compound, symmetry, case, functional, mean atomic volume [Å³/atom], experiment
PdSe2 (palladium selenide), Pa-3, under biaxial strain of +2.25% in the (001) plane, PET-OMAD-S (machine-learned potential), 19.7, unstrained PdSe2 (Pbca): volume 21.20 Å³/atom (diffraction)